- orthorhombic PdGe, Li in an interstitial position: DFT-r2SCAN binding energy of one added Li atom -0.24 eV, voltage for one added Li atom -0.24 V, volume that one added Li atom takes up 10.3 Å³, change of the cell's net moment with one Li atom added 0.00 μB
- CsBF4 (No. 62): r²SCAN+rVV10 volume 16.9 Å³ per atom [experimental value: volume 18.14 Å³/atom (diffraction)]
- SrCa3Ti4O12 (No. 6): r²SCAN+U, scaled to measurement (remark: relaxed in a mixed state, so perhaps too high) energy of Mn²⁺'s emission from r2SCAN+U 2.24 eV
- jadeite (NaAlSi2O6) (No. 15): r²SCAN+rVV10 calculated band gap 6.39 eV
- spinel Ni2CoO4 (No. 227): DFT-r2SCAN calculated band gap 0.00 eV
- La3Pt2 (No. 148), (11-20) surface: DFT-r2SCAN surface energy 0.83 J/m²
- Sr4FeO6 (No. 167), (02-21) surface: DFT-r2SCAN surface energy 0.93 J/m²
- trirutile Cr2WO6: r²SCAN+U+rVV10 shear modulus 113 GPa, Young's modulus 292 GPa